B1 silver bromide was studied in WC, where its theoretical E_gap equals 0.50 eV. In the lab, AgBr (Fm-3m) shows a band gap of 2.69 eV (4.2 K, optical absorption).
PdNiGe2 (space group Pmn21) was studied in PW91, where its DOS within ~0.2 eV of EF equals 0.308 states/eV per atom.